| Crystal | Symmetry | Case | lab value | Theory | Result |
|---|---|---|---|---|---|
| O10 Ti2 Zr3 | R3̄m | external pressure of 2 GPa | - | DFT (PBEsol) | hole mass (harmonic mean over directions) 0.717 m_e |
| rutile HfO₂ | - | - | HfO2 (monoclinic, P21/c): smallest direct gap 5.61 eV (powder, 300 K, diffuse reflectance) | r²SCAN+rVV10 | calculated smallest direct gap 4.473 eV |
| Mg1 O6 Zn5 | Cm | -1.5% equibiaxial strain in (001) | - | DFT (PBE) | lattice constant a 11.81 Å; lattice constant b 3.245 Å; lattice constant c 7.878 Å; density 5.074 g/cm³; mean distance to the nearest neighbour 1.988 Å; shortest distance from O to its first shell of neighbours 1.970 Å |
| Al4 As1 P3 | Pmm2 | - | - | vdW-DF-cx | mean electron mass 0.30 m_e |